{"compound": "Cu₂GaAlO₄", "space_group": "Pnnm", "system": "-4.5% biaxial strain in the (001) plane", "method": "PBEsol", "distance from gallium to the furthest atom in its first coordination sphere [Å]": 1.965, "lattice strain Δd/d_0 of the (001) planes [%]": 3.872}
{"compound": "TiCoZn₂", "space_group": "Fm-3m", "system": "on the lattice of TiPdZn2", "method": "PW91", "total magnetic moment per atom [μB/atom]": 0.00}
{"compound": "Hf₃Si₃N₈", "space_group": "R3", "method": "CHGNet 0.3.0 (machine-learned potential)", "volume [Å3/atom]": 12.0}
{"compound": "beta-Ga", "experiment": "volume 18.54 Å³/atom (248 K, diffraction)", "method": "PBE", "volume [Å3/atom]": 19.2}
{"compound": "CuIn₄AuSn₄", "space_group": "C2", "method": "PBEsol", "ΔE_f [eV atom⁻¹]": -0.07}
{"compound": "RuOS", "space_group": "Pmn2₁", "system": "+1.6% biaxial strain in the (001) plane", "method": "PBE", "volume [Å3/atom]": 12.6}
{"compound": "ScAl₂As₃", "space_group": "P-6m2", "method": "r2SCAN", "DOS within ~0.2 eV of E_F [states/eV per atom]": 0.170}
{"compound": "Zn₂SeTe", "space_group": "P3m1", "method": "PBE", "minimum optical phonon frequency ω_min at the Γ point (imaginary modes negative) [cm⁻¹]": 44.34}
{"compound": "Al₂MnAg", "space_group": "P4/mmm", "method": "r2SCAN", "total magnetic moment per atom [μB/atom]": 0.68}
{"compound": "Cu2FeSnS4", "space_group": "Fmm2", "system": "+3% biaxial strain in the (100) plane", "method": "LDA", "highest spin magnetic moment among all atomic sites [μB]": 2.771, "strain energy [meV atom⁻¹]": 12.52, "average of the two in-plane principal stresses (tension taken as positive) [GPa]": 3.606}
{"compound": "NaLiS2", "space_group": "P3m1", "method": "PBEsol+D3(BJ)", "volume [Å3/atom]": 18.0}
{"compound": "MnPS₃", "space_group": "C2/m", "system": "+1.5% biaxial strain in the (001) plane", "experiment": "unstrained MnPS3 (monoclinic layered, antiferromagnetic, C2/m): ordered moment 4.43 μB (for Mn, neutron powder diffraction)", "method": "rev-vdW-DF2", "highest spin magnetic moment among all atomic sites [μB]": 4.182, "strain energy [meV atom⁻¹]": 3.350, "average of the two in-plane principal stresses (tension taken as positive) [GPa]": 1.877}
{"compound": "Hf₂Ni₂GeSi₃", "space_group": "Pm", "method": "PBEsol", "unit-cell edge length a [Å]": 6.010, "unit cell dimension b [Å]": 2.952, "cell length c [Å]": 6.701, "crystal density [g cm⁻³]": 8.817, "mean distance to the closest neighbouring atom [Å]": 2.435, "β (conventional cell) [degrees]": 90.26}
{"compound": "SnGe₃", "space_group": "P-6m2", "method": "PBEsol", "ΔE_f [eV atom⁻¹]": 0.05}
{"compound": "SiGe", "space_group": "R-3m", "method": "PBE", "volume [Å3/atom]": 22.0}
{"compound": "Ti₃CN", "space_group": "R-3", "method": "PBE", "ΔE_f [eV atom⁻¹]": -1.21}
{"compound": "Ti₄NiCu₃Al₄", "space_group": "Pm", "system": "-1.5% biaxial strain in the (001) plane", "method": "PBE", "unit-cell edge length a [Å]": 4.900, "unit cell dimension b [Å]": 7.946, "cell length c [Å]": 5.003, "crystal density [g cm⁻³]": 5.301, "mean distance to the closest neighbouring atom [Å]": 2.523, "minimum first-shell coordination distance d_min of Cu [Å]": 2.371}
{"compound": "CdCoO₃", "space_group": "Pm-3m", "method": "LAK", "calculated band gap E_g [eV]": 0.00}
{"compound": "Mo2Se3Te", "space_group": "P3m1", "system": "-3% biaxial strain in the (0001) plane", "method": "PBE+D3(BJ)", "lattice strain Δd/d_0 of the (0001) planes [%]": 1.317}
{"compound": "SnW₂MoS₈", "space_group": "P3m1", "system": "-3% uniaxial strain along [11-20]", "method": "MS2", "remark": "doubtful: the gap is so narrow that the bands may be crossed or inverted", "calculated direct gap E_g,dir [eV]": 1.000}
{"compound": "ScAl₃O₆", "space_group": "P-3m1", "method": "HSEsol", "calculated direct gap E_g,dir [eV]": 5.962}
{"compound": "ErFe₂Co₂B", "space_group": "Cmm2", "method": "PBE", "ΔE_f [eV atom⁻¹]": -0.28}
{"compound": "Ba₃ZrTi₂O₉", "space_group": "P4mm", "system": "+1.2% uniaxial strain along [100]", "method": "PBEsol", "volume [Å3/atom]": 13.4}
{"compound": "MgZnSn₂O₆", "space_group": "R3", "system": "+3% biaxial strain in the (11-20) plane", "method": "PBE", "cell length c [Å]": 14.74, "crystal density [g cm⁻³]": 5.727, "mean distance to the closest neighbouring atom [Å]": 2.061, "minimum first-shell coordination distance d_min of Zn [Å]": 2.037, "distance from zinc to the furthest atom in its first coordination sphere [Å]": 2.101, "lattice strain Δd/d_0 of the (11-20) planes [%]": -2.172}
{"compound": "BaWSb₂", "space_group": "I4/mmm", "method": "PBEsol", "unit-cell edge length a [Å]": 4.169, "cell length c [Å]": 25.43, "crystal density [g cm⁻³]": 8.489, "mean distance to the closest neighbouring atom [Å]": 2.977}
{"compound": "In2GaAs3", "space_group": "P3m1", "method": "PBEsol", "ΔE_f [eV atom⁻¹]": -0.21}
{"compound": "Ca₂FeH₆", "space_group": "Fm-3m", "system": "on the lattice of Ca2OsH6", "method": "GW (G₀W₀@PBE)", "calculated direct gap E_g,dir [eV]": 2.571}
{"compound": "CoPt", "space_group": "Pm-3m", "system": "on the lattice of CoFe", "experiment": "unstrained CoPt (tetragonal, P4/mmm): saturation moment per atom 1.18 μB", "method": "revTPSS", "total magnetic moment per atom [μB/atom]": 0.99}
{"compound": "Ge3N4", "space_group": "I-43d", "experiment": "Ge3N4 (phase not stated): formation enthalpy -15.1 kcal/mol (298 K)", "method": "PBE", "remark": "doubtful: it includes the strain energy of another functional's geometry", "ΔE_f [eV atom⁻¹]": 0.00}
{"compound": "B2 IrAl", "method": "LDA", "remark": "doubtful", "DOS within ~0.2 eV of E_F [states/eV per atom]": 0.300}
{"compound": "Ge₅C₇", "space_group": "P3m1", "system": "at 4 GPa", "method": "rVV10", "unit-cell edge length a [Å]": 2.951, "cell length c [Å]": 18.33, "crystal density [g cm⁻³]": 5.373, "mean distance to the closest neighbouring atom [Å]": 1.814, "minimum first-shell coordination distance d_min of Ge [Å]": 1.901, "distance from germanium to the furthest atom in its first coordination sphere [Å]": 2.551}
{"compound": "RbKH₄N₂", "space_group": "Pm", "system": "-1.5% uniaxial strain along [100]", "method": "LDA", "unit-cell edge length a [Å]": 4.485, "unit cell dimension b [Å]": 3.708, "cell length c [Å]": 6.109, "crystal density [g cm⁻³]": 2.584, "mean distance to the closest neighbouring atom [Å]": 1.462, "minimum first-shell coordination distance d_min of K [Å]": 2.742}